{"formula": "double perovskite barium iron molybdate", "case": "(110) plane strained biaxially by -0.8%", "expt.": "Ba2FeMoO6 (Fm-3m): ordered moment 4.1 μB (for Fe, give or take 0.1, at 10 K, by neutron diffraction, on a powder)", "xc": "PBEsol", "density of states within about 0.2 eV of the Fermi level [states/eV per atom]": 0.185, "spin polarisation near the Fermi level [%]": -99.97, "largest spin moment on one atom [μB]": 3.688, "energy relative to the unstrained cell [meV/atom]": 1.727, "mean in-plane stress, positive in tension [GPa]": -2.458}
{"formula": "AuRuNiSi3", "sg": "No. 6", "xc": "PBEsol", "density of states within about 0.4 eV of the Fermi level [states/eV per atom]": 0.329}
{"formula": "SNF3", "sg": "No. 62", "case": "P = 2 GPa", "xc": "DD-PBE0", "calculated band gap [eV]": 9.26}
{"formula": "ordered Ba2Sn0.75Ge0.25P2", "sg": "No. 1", "xc": "HSEsol", "calculated band gap [eV]": 0.83}
{"formula": "Ti4N3SO", "sg": "No. 8", "xc": "PBEsol+DMFT", "largest lasting moment of a d shell in the paramagnet [μB]": 0.119, "largest instantaneous moment of a d shell [μB]": 1.442, "mass enhancement of the quasiparticles": 1.183}
{"formula": "GdO2", "sg": "No. 12", "xc": "HSE06", "elastic Debye temperature [K]": 358.6}
{"formula": "Hf3Co3GeSi2", "sg": "No. 174", "case": "in the Ti3Co3GeSi2 lattice", "xc": "r2SCAN", "mean distance to the nearest neighbour [Å]": 2.415, "mean distance from the Hf site to its 15 nearest neighbours [Å]": 2.829}
{"formula": "CsScS2", "sg": "R-3m", "xc": "RPA@r²SCAN", "energy of formation [eV/atom]": -2.06}